Compound, Symmetry, Theory, Remark, Result, experiment
Cu4AuGe, Imma, r2SCAN, -, Cu 3d partial density of states at the Fermi level per eV per Cu atom 0.11; Au 5d partial density of states at the Fermi level per eV per Au atom 0.089; Ge 4s partial density of states at the Fermi level per eV per Ge atom 0.11; Ge 4p partial density of states at the Fermi level per eV per Ge atom 0.41, -
Sc2AuSe, "Cmcm, orthorhombic", r2SCAN, -, imaginary dielectric function ε2 (interband only) at 0.5 eV 64; imaginary dielectric function ε2 (interband only) at 0.75 eV 35; imaginary dielectric function ε2 (interband only) at 1 eV 19; imaginary dielectric function ε2 (interband only) at 1.25 eV 16; imaginary dielectric function ε2 (interband only) at 1.5 eV 13; imaginary dielectric function ε2 (interband only) at 2 eV 9.7, -
Hf3Fe5P4, Pm, r2SCAN, -, mean Bader atomic volume of hafnium 12.5 Å^3; mean Bader atomic volume of iron 11.4 Å^3; mean Bader atomic volume of phosphorus 16.4 Å^3, -
CrMnAl2, "P4mm, tetragonal", r2SCAN, -, formation energy from the elements -0.12 eV atom⁻¹, -
Pd7AgGa2, "I4/mmm, tetragonal", r2SCAN, -, imaginary dielectric function ε2 (interband only) at 3 eV 11; imaginary dielectric function ε2 (interband only) at 5 eV 5.5, -
K2MgTe2, Ibam, r2SCAN+rVV10, -, size of the Mg NMR quadrupolar coupling CQ 1.37 MHz; highest pure quadrupole resonance frequency of magnesium 0.410 MHz; EFG Vzz (Te) -10.3 ×10²¹ V/m²; EFG asymmetry parameter η at the Te site 0.36, -
CaAg6Ge2, P4/mmm, r2SCAN, -, hyperbolic spectral bandwidth Δ(ħω) 0.00 eV; interband ε2 averaged over 800–2500 nm 31, -
TiV4, "P4_2/mnm, tetragonal", r2SCAN, -, density of electronic states at εF 1.05 per eV per atom, -
Na3Pd5F12, "C2/m, monoclinic", r2SCAN, -, ⟨q_Bader⟩(Na) 0.91 e; ⟨q_Bader⟩(Pd) 1.10 e; ⟨q_Bader⟩(F) -0.68 e, -
Ca5MgSe6, C2/m, HSE06, -, theoretical minimum direct energy gap 3.71 eV; theoretical electronic band gap Eg with SOC included 2.93 eV; theoretical Eg^dir (with SOC) 3.57 eV, -
CoPt3, Pmmm, r2SCAN, -, total magnetic moment per atom 0.79 Bohr magnetons per atom, Co0.25Pt0.75 (Pm-3m): saturation moment per atom = 0.61 μB
Ba2AgZrTe5, "Cmc2_1, orthorhombic", r2SCAN+rVV10, -, formation energy from the elements -1.25 eV atom⁻¹, -
Mg2WIr5B2, "P4/mbm, tetragonal", r2SCAN, -, imaginary dielectric function ε2 (interband only) at 0.5 eV 14; imaginary dielectric function ε2 (interband only) at 0.75 eV 24; imaginary dielectric function ε2 (interband only) at 1 eV 25; imaginary dielectric function ε2 (interband only) at 1.25 eV 34; imaginary dielectric function ε2 (interband only) at 1.5 eV 27; imaginary dielectric function ε2 (interband only) at 2 eV 19, -
Ba2OS, "Pnma, orthorhombic", r2SCAN+rVV10, -, dE_g/dP -14.8 meV/GPa; theoretical V(dE_g/dV) 0.60 eV; bulk modulus 40.7 GPa, -
AuZn8Ga2, "C2/m, monoclinic", r2SCAN, -, hyperbolic spectral bandwidth Δ(ħω) 0.00 eV; interband ε2 averaged over 800–2500 nm 84, -
SrTcH9, "P6_3/mmc, hexagonal", r2SCAN, -, ⟨q_Bader⟩(Sr) 1.63 e; ⟨q_Bader⟩(Tc) 1.01 e; ⟨q_Bader⟩(H) -0.29 e, -
Y2MnTe4, "Fd-3m, cubic", r2SCAN+rVV10, -, mean Bader atomic volume of yttrium 16.3 Å^3; mean Bader atomic volume of manganese 17.7 Å^3; mean Bader atomic volume of tellurium 46.9 Å^3, -
Tb2MgPd2, "P4/mbm, tetragonal", r2SCAN, -, ρ × λ (worst axis) 16.3 ×10⁻¹⁶ Ω m², -
NbNiAuZn, "P4mm, tetragonal", r2SCAN, -, theoretical band gap Eg 0.00 eV, -
Sc6NpO12, "R-3, rhombohedral", r2SCAN, -, magnetic moment at the Np site 1.01 μB, -
LaPd2In2, I4/mmm, r2SCAN, -, CIE L* 77; a* coordinate in CIELAB color space 7; b* 9; chroma in the CIE L*a*b* colour space 11, -
K5AmO6, "C2/m, monoclinic", HSE06, -, theoretical band gap Eg 2.07 eV, -
Y3In3HfTe8, "R-3m, rhombohedral", r2SCAN+rVV10, "metallic, and in good metals electrons carry most of the heat", "B/G 1.27; vl 3.11 km/s; sound velocity vT (shear mode) 1.93 km/s; Debye sound velocity vD 2.12 km/s; T_Debye 195 K; κph,min 0.37 W/m·K", -
PaPuMoO6, "P-31c, trigonal", r2SCAN, -, theoretical minimum direct energy gap 0.20 eV; theoretical electronic band gap Eg with SOC included 0.25 eV, -